Simulation summary

Calculations on Cu3Ag3Al2 (space group Pmm2) (1 + 1 superlattice) with r2SCAN+rVV10 yield an average volume per atom of 14.3 Å³ per atom.
Calculations on tetragonal MgTaPtAu (space group P4mm) (1 + 1 superlattice) with DFT (PBEsol) yield a transverse acoustic velocity v_T in polycrystalline form of 2.112 km/s and a Debye temperature (elastic) of 277.1 K.
With MS1, we obtain for monoclinic PNBrCl (space group Cm) (2 + 2 superlattice) an electron band mass of 2.16 m0.
With r2SCAN meta-GGA, we obtain for trigonal Y2Ag2SiGe (space group P-3m1) (2 + 2 superlattice) (remark: doubtful: the k-mesh, or the interpolation on it, may be too coarse) an electronic density of states near the Fermi level (within about 0.4 eV) of 0.305 states/eV per atom.
Calculations on LaCN2Br (space group P21/m) with SevenNet-0 (machine-learned potential) yield an average volume per atom of 17.2 Å³ per atom.
Calculations on Gd2SbO2 (space group I4/mmm) with HSE06 hybrid DFT yield a magnetic moment per atom of 2.80 μB per atom.
With DFT (PBEsol), we obtain for tetragonal WIr2Ga (space group P4/mmm) an electronic density of states near the Fermi level (within about 0.4 eV) of 0.380 states/eV per atom.
With DFT (PBEsol), we obtain for tetragonal Bi2VSbO8 (space group I-4) (1 + 1 superlattice) an average volume per atom of 13.1 Å³ per atom.
With DFT (PBEsol), we obtain for orthorhombic MnFePtNi3 (space group Pmmm) (1 + 1 superlattice) a ΔH_f of 0.00 eV per atom.
Calculations on a two-dimensional structure of ZrSeHI (two layers, parallel, Se over H) with HSE06+D3 (remark: doubtful) yield an ionization potential (IP) of 3.23 eV.
With OFR2, we obtain for B2 CoFe a magnetic moment per atom of 2.28 μB per atom. In experiments on it, the saturation moment per atom is 2.35 μB (CsCl type (B2), atomically ordered).
Calculations on cubic NaCaSb (space group F-43m) with PET-MAD-S 1.6 (machine-learned potential) yield a ΔH_f of -0.96 eV per atom.
Calculations on trigonal Hf2O (space group P-3m1) with DFT-LDA (remark: doubtful: it includes the strain energy of another functional's geometry) yield a ΔH_f of -2.02 eV per atom.
Calculations on monoclinic ReMoB2 (space group P2/c) (2 + 2 superlattice) with HSE06 hybrid DFT (remark: doubtful: it includes the strain energy of another functional's geometry) yield a ΔH_f of -0.34 eV per atom.
With DFT (PBEsol), we obtain for orthorhombic TiAlRu (space group Pmma) (2 + 2 superlattice) an incompressibility of 151 GPa.
Calculations on rhombohedral cesium dichlorobromide (CsBrCl2) (space group R-3m) with DFT (PBEsol) yield an electron band mass of 0.89 m0.
With r2SCAN meta-GGA, we obtain for La2Se3 (space group P21/m) a ΔH_f of -2.30 eV per atom. In the lab, La2Se3 (I-43d) shows a formation enthalpy of -223 kcal/mol (298 K).
Calculations on rhombohedral cesium cyanide (CsCN) (space group R3m) with SevenNet-l3i5 (machine-learned potential) yield a ΔH_f of -0.30 eV per atom. Experimentally, CsCN (Pm-3m) has a formation enthalpy of -121 kJ/mol, or -0.418 eV/atom (298.15 K).
With DFT (PBEsol), we obtain for TiCo3 (space group I4/mmm) (remark: doubtful) an average volume per atom of 11.1 Å³ per atom. In experiments on TiCo3 (Pm-3m), the volume is 11.38 Å³/atom (diffraction).
With r2SCAN meta-GGA, we obtain for trigonal Y3AsTe2 (space group P-3m1) a crystal density of 5.958 g/cm^3, an avg. NN distance r_NN of 2.974 Å, an a-axis length of 4.245 Å, a c lattice constant of 10.66 Å and an average distance from As to its 6 nearest neighbors of 2.875 Å.
With DFT (PBEsol), we obtain for rhombohedral BaCa2Zn2Cd2 (space group R-3m) a ΔH_f of -0.21 eV per atom.
Calculations on rhombohedral V3Mo3RhGa (space group R3) (1 + 1 superlattice) with PET-OMat-S (machine-learned potential) yield an average volume per atom of 14.5 Å³ per atom.
With SevenNet-0 (machine-learned potential), we obtain for Tb2CuInC (space group P4/mmm) an arithmetic mean of the Voigt and Reuss shear moduli of 29.35 GPa, a VRH-averaged elastic modulus E of 79.04 GPa, a C11 of 148.1 GPa, a C12 of 48.81 GPa, a C13 of 59.00 GPa and a C33 of 144.1 GPa.
Calculations on MnMoIr6 (space group P-3m1) (2 + 2 superlattice) with PBEsol+DMFT yield a maximum long-time d-shell magnetic moment in the paramagnetic phase of 2.561 Bohr magnetons and a highest instantaneous on-site magnetic moment of the d electrons of 3.087 Bohr magnetons.
With DFT (PBEsol), we obtain for cubic Mn2VSi (space group F-43m) (remark: doubtful) a magnetic moment per atom of 0.25 μB per atom.
With HISS, we obtain for orthorhombic Hf4ZrTiN2 (space group Cmmm) (2 + 2 superlattice) an average volume per atom of 17.0 Å³ per atom.
With DFT (PBEsol), we obtain for tetragonal ZrRu2Ge2 (space group I4/mmm) an incompressibility of 183 GPa.
With MACE-MPA-0 (machine-learned potential), we obtain for tetragonal MnPdAl2 (space group P4/mmm) (remark: doubtful: it relaxed to a cell whose proportions differ from the given one's by over 8%) an arithmetic mean of the Voigt and Reuss shear moduli of 54.36 GPa, a VRH-averaged elastic modulus E of 140.4 GPa, a C11 of 200.3 GPa, a C12 of 104.6 GPa, a C13 of 102.8 GPa and a C33 of 100.4 GPa.
Calculations on orthorhombic Pt3Rh3Mg4In2 (space group Pmma) (2 + 2 superlattice) with HSE06 hybrid DFT yield an electronic density of states near the Fermi level (within about 0.4 eV) of 0.196 states/eV per atom.
With PET-MAD-S 1.6 (machine-learned potential), we obtain for orthorhombic Cu6SiGe (space group Pmm2) (1 + 1 superlattice) an incompressibility of 133 GPa.
With MEAM (force field), we obtain for Mn3Fe3Co2 (space group Pmm2) (1 + 1 superlattice) an arithmetic mean of the Voigt and Reuss shear moduli of 52.47 GPa, a VRH-averaged elastic modulus E of 143.4 GPa, a highest Γ-point phonon frequency of the simulation cell of 278.2 1/cm, a Poisson's ratio (Voigt–Reuss–Hill average) of 0.366, a longitudinal sound velocity v_l (polycrystalline) of 5.575 km/s and a transverse acoustic velocity v_T in polycrystalline form of 2.563 km/s.
Calculations on tetragonal TaTiCo2 (space group P4/mmm) (1 + 1 superlattice) with MACE-MPA-0 (machine-learned potential) yield a ΔH_f of -0.24 eV per atom.